Li2PdAl in F-43m / DFT-PBEsol / mass density 4.450 g/cm^3 / avg. NN distance rNN 2.613 Å / cell parameter a 6.035 Å / average distance from the Pd site to its 8 nearest neighbors 2.613 Å [measured: a = 6.033 Å (diffraction)]